Task: estimate the vdW-DF-C09 result for GeSi3Ti4 [#146].
Answer: electronic DOS in a window of about ±0.2 eV centered on the Fermi energy 0.726 states/eV per atom

Q: What does LDA give for SnTe4Zr [#156] (same cell size and shape as TiSnTe4)?
A: The electronic DOS in a window of about ±0.2 eV centered on the Fermi energy is 0.472 states/eV per atom.

Task: estimate the PBE result for C3Si6Sn [#8] (at 6 gigapascals).
Answer: electronic DOS in a window of about ±0.2 eV centered on the Fermi energy 0.205 states/eV per atom

Q: What does r2SCAN give for IrRh2 [#164]?
A: The electronic DOS in a window of about ±0.2 eV centered on the Fermi energy is 1.175 states/eV per atom.

Q: What does revPBE give for MoCuAl [Imma] (at 12 GPa)?
A: The electronic DOS in a window of about ±0.2 eV centered on the Fermi energy is 0.715 states/eV per atom.

Task: estimate the PBE result for CoCu [P-6m2].
Answer: electronic DOS in a window of about ±0.2 eV centered on the Fermi energy 0.981 states/eV per atom, avg. Fermi velocity v_F 3.279 10⁵ m/s, spin polarization near E_F -65.78 % and maximum spin magnetic moment on a single atom 1.608 μ_B

Task: estimate the TPSS result for Hf3N4Ti [#65] ((100) plane strained biaxially by +2%).
Answer: electronic DOS in a window of about ±0.2 eV centered on the Fermi energy 0.366 states/eV per atom

Q: What does WC give for B2Co2La [#139]?
A: The electronic DOS in a window of about ±0.2 eV centered on the Fermi energy is 0.441 states/eV per atom.

Q: What does PBE give for Sb2Ti3W3 [#155]?
A: The electronic DOS in a window of about ±0.2 eV centered on the Fermi energy is 0.474 states/eV per atom.

Q: What does revPBE give for NbTa2 [#164] (same cell size and shape as NbMo2)?
A: The electronic DOS in a window of about ±0.2 eV centered on the Fermi energy is 1.283 states/eV per atom and the avg. Fermi velocity v_F is 5.191 10⁵ m/s.

Task: estimate the PBE result for N2SSeTi [#119].
Answer: electronic DOS in a window of about ±0.2 eV centered on the Fermi energy 0.677 states/eV per atom

Q: What does LDA give for Sc2Ni2SnS [R3m] (-2% biaxial strain in the (0001) plane) (remark: doubtful)?
A: The electronic DOS in a window of about ±0.2 eV centered on the Fermi energy is 0.143 states/eV per atom.

Q: What does revPBE give for GePd2Si [#31]?
A: The electronic DOS in a window of about ±0.2 eV centered on the Fermi energy is 0.245 states/eV per atom.

Task: estimate the WC result for CoNiPdPt [#65] ([001] axis strained uniaxially by +0.5%).
Answer: electronic DOS in a window of about ±0.2 eV centered on the Fermi energy 1.234 states/eV per atom, spin polarization near E_F -63.16 % and maximum spin magnetic moment on a single atom 1.927 μ_B

Q: What does r2SCAN give for Al4N3Sb [#8]?
A: The electronic DOS in a window of about ±0.2 eV centered on the Fermi energy is 0.234 states/eV per atom.

Task: estimate the WC result for Ruddlesden-Popper MoO4Sr2 ((001) plane strained biaxially by +3%).
Answer: electronic DOS in a window of about ±0.2 eV centered on the Fermi energy 0.531 states/eV per atom

In experiments on BiFeO3 (R3c), the ordered moment is 3.8 μB (for Fe, approximate).
Q: What does r2SCAN give for bismuth ferrite (BiFeO3) [#160]?
A: The electronic DOS in a window of about ±0.2 eV centered on the Fermi energy is 0.356 states/eV per atom, the spin polarization near E_F is -42.21 % and the maximum spin magnetic moment on a single atom is 3.797 μ_B.

Task: estimate the PBE result for C4HfNb2Ta [#187] ([0001] axis strained uniaxially by -1.5%).
Answer: electronic DOS in a window of about ±0.2 eV centered on the Fermi energy 0.313 states/eV per atom, energy difference ΔE with respect to the unstrained lattice 5.537 meV per atom and stress along the uniaxial loading direction (positive for tension) -8.852 GPa

Task: estimate the PBEsol result for Cu3Ir [#12].
Answer: electronic DOS in a window of about ±0.2 eV centered on the Fermi energy 0.678 states/eV per atom and avg. Fermi velocity v_F 3.766 10⁵ m/s

Q: What does PBE give for MnFeCo6 [P4/mmm] (on the lattice of MnFePt6)?
A: The electronic DOS in a window of about ±0.2 eV centered on the Fermi energy is 1.417 states/eV per atom, the spin polarization near E_F is -74.74 % and the maximum spin magnetic moment on a single atom is 3.735 μ_B.

Task: estimate the optB88-vdW result for C2GeSi2Sn [#44] ([010] axis strained uniaxially by +0.5%).
Answer: electronic DOS in a window of about ±0.2 eV centered on the Fermi energy 0.263 states/eV per atom

Q: What does PBE give for PdSe [Fm-3m]?
A: The electronic DOS in a window of about ±0.2 eV centered on the Fermi energy is 0.560 states/eV per atom and the avg. Fermi velocity v_F is 9.539 10⁵ m/s.

Task: estimate the PBEsol result for BaO6Ti3 [#123].
Answer: electronic DOS in a window of about ±0.2 eV centered on the Fermi energy 0.427 states/eV per atom, spin polarization near E_F 60.59 % and maximum spin magnetic moment on a single atom 1.455 μ_B

Q: What does PBE give for B2 ruthenium aluminide [#221] ((001) plane strained biaxially by +1.2%)?
A: The electronic DOS in a window of about ±0.2 eV centered on the Fermi energy is 0.809 states/eV per atom, the avg. Fermi velocity v_F is 5.447 10⁵ m/s, the energy difference ΔE with respect to the unstrained lattice is 3.924 meV per atom and the half-trace of the in-plane stress tensor (compression negative) is 3.774 GPa.

Q: What does PBEsol give for Cu2GaMnTe4 [#82] (+1.6% equibiaxial strain in (001), other strain components zero)?
A: The electronic DOS in a window of about ±0.2 eV centered on the Fermi energy is 0.318 states/eV per atom, the spin polarization near E_F is 97.79 %, the maximum spin magnetic moment on a single atom is 3.844 μ_B, the energy difference ΔE with respect to the unstrained lattice is 4.756 meV per atom and the half-trace of the in-plane stress tensor (compression negative) is 1.720 GPa.

Q: What does PBE+D3 give for AlCu6Ga [#25] (at 15 gigapascals)?
A: The electronic DOS in a window of about ±0.2 eV centered on the Fermi energy is 0.289 states/eV per atom.

Task: estimate the r²SCAN+rVV10 result for ZrBr3 [P63/mcm] (remark: doubtful).
Answer: electronic DOS in a window of about ±0.2 eV centered on the Fermi energy 0.316 states/eV per atom

Q: What does r2SCAN give for Al4Ba [#139]?
A: The electronic DOS in a window of about ±0.2 eV centered on the Fermi energy is 0.245 states/eV per atom.

Task: estimate the LAK result for Ge3Pb [#187].
Answer: electronic DOS in a window of about ±0.2 eV centered on the Fermi energy 0.095 states/eV per atom

Task: estimate the SCAN result for simple cubic Bi [Pm-3m].
Answer: electronic DOS in a window of about ±0.2 eV centered on the Fermi energy 0.507 states/eV per atom and avg. Fermi velocity v_F 17.85 10⁵ m/s

Q: What does LDA give for AgCoZr2 [#38] (-1.5% equibiaxial strain in (010), other strain components zero)?
A: The electronic DOS in a window of about ±0.2 eV centered on the Fermi energy is 0.858 states/eV per atom and the avg. Fermi velocity v_F is 2.220 10⁵ m/s.

As measured, VN (Fm-3m) has a shear modulus of 142 GPa (NaCl type) and a Young's modulus of 357 GPa (NaCl type). As measured, VN (Fm-3m) has a C44 of 133 GPa (film, line-focus acoustic microscopy). As measured, VN (cubic, Fm-3m) has a C11 of 530 GPa (epitaxial single-crystal film on MgO(001), 1.2 um thick, SAW velocity directional variation) and a C12 of 121 GPa (epitaxial single-crystal film on MgO(001), 1.2 um thick, SAW velocity directional variation).
Q: What does LDA give for cubic vanadium nitride?
A: The electronic DOS in a window of about ±0.2 eV centered on the Fermi energy is 0.778 states/eV per atom, the Hill-averaged shear modulus G_H is 182.9 GPa, the Hill-averaged Young's modulus is 469.5 GPa, the second-order elastic constant C11 is 739.2 GPa, the second-order elastic constant C12 is 171.9 GPa and the second-order elastic constant C44 is 135.4 GPa.